DFT results

HSE06 hybrid DFT run on K3Cr2P3S12 (P21/c) (remark: it relaxed far from the starting structure) finished: μ_spin(Cr) = 2.81 Bohr magnetons
vdW-DF-cx run on MgCr2O4 (Fd-3m) finished: μ_spin(Cr) = 2.33 Bohr magnetons [observed: ordered moment = 2.63 μB (for Cr, 4.2 K)]
revTPSS run on orthorhombic CrB finished: μ_spin(Cr) = 0.00 Bohr magnetons
OFR2 run on HgCr2S4 (Fd-3m) finished: μ_spin(Cr) = 2.68 Bohr magnetons [observed: ordered moment = 2.71 μB (for Cr, 4.2 K)]
vdW-DF-cx run on Cr2O3 (R-3c) finished: μ_spin(Cr) = 2.17 Bohr magnetons [observed: ordered moment = 2.76 μB (corundum, for Cr, extrapolated to 0 K)]
SCAN run on rock-salt CrN finished: μ_spin(Cr) = 2.30 Bohr magnetons [observed: ordered moment = 2.4 μB (for Cr, in the orthorhombic phase below the Néel point, by neutron diffraction)]
r2SCAN+U run on 3R-CuCrO2 finished: μ_spin(Cr) = 2.44 Bohr magnetons [observed: ordered moment = 2.8 μB (for Cr, give or take 0.2, the largest moment of an elliptical helix, at 5 K, by neutron diffraction, on a single crystal)]
rev-vdW-DF2 run on Cr3C2 (Pnma) finished: μ_spin(Cr) = 0.00 Bohr magnetons, μ_spin(C) = 0.00 Bohr magnetons
vdW-DF2 run on Sc3CrO6 (R-3) finished: μ_spin(Cr) = 2.42 Bohr magnetons
r2SCAN+D4 run on Cr2(SO4)3 (R-3) finished: μ_spin(Cr) = 2.41 Bohr magnetons
r2SCAN0 run on rhombohedral CrBr3 finished: μ_spin(Cr) = 2.93 Bohr magnetons [observed: ordered moment = 2.74 μB (rhombohedral layered, for Cr, 6 K, neutron powder diffraction)]
vdW-DF2 run on Cr5Ge3 (I4/mcm) finished: μ_spin(Cr) = 2.16 Bohr magnetons
revPBE+D3 run on CrS (C2/c) (remark: D3 may have made this false) finished: μ_spin(Cr) = 3.04 Bohr magnetons [observed: ordered moment = 3.4 μB (monoclinic, for Cr, neutron diffraction)]
revTPSS run on CrAs (Pnma) finished: μ_spin(Cr) = 2.23 Bohr magnetons, μ_spin(As) = 0.06 Bohr magnetons [observed: ordered moment = 1.7 μB (MnP type, for Cr, double-helical magnetic order)]
r2SCAN meta-GGA run on TlCr5Se8 (C2/m) finished: μ_spin(Cr) = 2.94 Bohr magnetons
RPBE run on tetragonal Cr5Si3 finished: μ_spin(Cr) = 0.24 Bohr magnetons, μ_spin(Si) = 0.00 Bohr magnetons
B3LYP run on Cr2N (P-31m) finished: μ_spin(Cr) = 2.48 Bohr magnetons
revTPSS run on alpha-Cr finished: μ_spin(Cr) = 1.15 Bohr magnetons [observed: ordered moment = 0.59 μB (bcc, for Cr, antiferromagnetic, bulk)]
MS2 run on rutile-type CrO2 finished: μ_spin(Cr) = 1.75 Bohr magnetons
DFT (PBEsol) run on Cr2SiO4 (Fddd) (remark: it relaxed far from the starting structure) finished: μ_spin(Cr) = 1.55 Bohr magnetons
rVV10 run on CdCr2Se4 spinel finished: μ_spin(Cr) = 2.83 Bohr magnetons
B3LYP run on CrOCl (Pmmn) (remark: it relaxed far from the starting structure) finished: μ_spin(Cr) = 2.48 Bohr magnetons
DFT (PBE) run on CrSi (P213) finished: μ_spin(Cr) = 0.30 Bohr magnetons
BEEF-vdW run on anti-NiAs-type CrH finished: μ_spin(Cr) = 0.00 Bohr magnetons